Computed values

| formula | symmetry | measured | theory | calculated band gap [eV] |
|---|---|---|---|---|
| ilmenite sodium bismuthate | R-3, No. 148 | optical gap 2.6 eV (at an unstated temperature) | GLLB-SC | 3.16 |
| monoclinic magnesium metavanadate | C2/m, No. 12 | - | GGA-PBE | 2.45 |